Computed values

crystal; space group; system; expt.; theory; cell volume per atom [Å³/atom]
ordered Ga0.5Al0.5N; R3m; at 6 GPa; -; PET-OMAD-S (machine-learned potential); 10.6
Mo3S3Se2Te; P3m1; +1.6% uniaxial strain along [1-100]; -; LDA; 19.1
zirconium silicate (ZrSiO4); P6_3mc; -; ZrSiO4 (I41/amd): volume = 10.94 Å³/atom (diffraction); rigid-ion Morse (force field); 24.4
ordered Mg0.5Zn0.5O; P-3m1; +0.5% uniaxial strain along [0001]; -; r²SCAN; 9.5